Benchmark for Tl2Ge2Se5 (C2/c)

Density: calculated: r2SCAN+rVV10 6.06 g/cm³; HSEsol 6.07 g/cm³ | measured: 6 g/cm³ (Tl4Ge4S10 type, X-ray density, X-ray diffraction)
Volume: calculated: r2SCAN+rVV10 28.87 Å³/atom; HSEsol 28.86 Å³/atom | measured: 29.15 Å³/atom (diffraction)